DFT results

Calculations on Sc4RhPd3 intermetallic (P4/mmm, no. 123) with vdW-DF3-opt1 (remark: doubtful) yield a density of states within about 0.2 eV of the Fermi level of 0.594 states/eV per atom. Calculations on Pd2CuSn4 intermetallic (R-3m, no. 166) (P = 4 GPa) with DFT (r2SCAN) yield a density of states within about 0.2 eV of the Fermi level of 0.331 states/eV per atom. Calculations on TbCuP2 (terbium copper phosphide) (I-4m2, no. 119) with hybrid DFT (HSE06) yield a density of states within about 0.2 eV of the Fermi level of 0.191 states/eV per atom, a spin polarisation near the Fermi level of 3.07 % and a largest spin moment on one atom of 6.041 μB. Calculations on Mn3Si (Fm-3m) (-2.4% uniaxial strain along [001]) with WC yield a density of states within about 0.2 eV of the Fermi level of 1.063 states/eV per atom, a mean Fermi velocity of 1.749 10⁵ m/s, a spin polarisation near the Fermi level of 63.70 % and a largest spin moment on one atom of 2.058 μB. As measured, Mn3Si (Fm-3m) has an ordered moment of 1.72 μB (for Mn, the larger of two Mn sites' moments, at a low temperature, by neutron diffraction, on a single crystal). With HSE12s, we obtain for ScPt2Cu intermetallic (I4/mmm, no. 139) a density of states within about 0.2 eV of the Fermi level of 0.271 states/eV per atom and a mean Fermi velocity of 8.015 10⁵ m/s. With HSE06+D3(BJ), we obtain for PtTa2S4Se2 (C2/m, no. 12) a density of states within about 0.2 eV of the Fermi level of 0.123 states/eV per atom. Calculations on Co2Ag3 intermetallic (R-3m, no. 166) with HISS (remark: doubtful: it relaxed to a cell whose proportions differ from the given one's by over 8%) yield a density of states within about 0.2 eV of the Fermi level of 0.241 states/eV per atom, a spin polarisation near the Fermi level of -7.12 % and a largest spin moment on one atom of 1.962 μB. With HSE03, we obtain for PtAl4Si (R-3m) (remark: doubtful: the k-mesh, or the interpolation on it, may be too coarse) a density of states within about 0.2 eV of the Fermi level of 0.246 states/eV per atom. With DFT (r2SCAN), we obtain for C15 NbCo2 (Fd-3m, no. 227) (+3% biaxial (001) strain at constant perpendicular cell length) a density of states within about 0.2 eV of the Fermi level of 1.612 states/eV per atom, an energy relative to the unstrained cell of 37.80 meV/atom and a mean in-plane stress, positive in tension of 14.93 GPa. Calculations on AuLi2Zn (F-43m) with WC yield a density of states within about 0.2 eV of the Fermi level of 0.315 states/eV per atom and a mean Fermi velocity of 9.646 10⁵ m/s. With DFT (r2SCAN), we obtain for L10 FePt (P4/mmm) a density of states within about 0.2 eV of the Fermi level of 0.612 states/eV per atom, a mean Fermi velocity of 5.417 10⁵ m/s, a spin polarisation near the Fermi level of -56.09 % and a largest spin moment on one atom of 3.295 μB. As measured, it has an ordered moment of 2.8 μB (for Fe, by neutron diffraction, on a bulk sample). With mBEEF, we obtain for HfTiAu2 (P4mm) (at 7.5 GPa) a density of states within about 0.2 eV of the Fermi level of 0.469 states/eV per atom and a mean Fermi velocity of 4.716 10⁵ m/s. Calculations on PtNiB2 (platinum nickel boride) (Pmn21, no. 31) with hybrid DFT (HSE06) yield a density of states within about 0.2 eV of the Fermi level of 0.239 states/eV per atom. With r2SCAN+SOC, we obtain for TaWAu8 intermetallic (Cmmm, no. 65) a density of states within about 0.2 eV of the Fermi level of 0.422 states/eV per atom. With DFT (r2SCAN), we obtain for PdB (palladium boride) (I41/amd, no. 141) a density of states within about 0.2 eV of the Fermi level of 0.280 states/eV per atom. With DFT-PBEsol, we obtain for Sc4AsSb2Bi (P2/m, no. 10) (-2.4% biaxial strain parallel to (001)) a density of states within about 0.2 eV of the Fermi level of 0.202 states/eV per atom, an energy relative to the unstrained cell of 8.968 meV/atom and a mean in-plane stress, positive in tension of -2.593 GPa.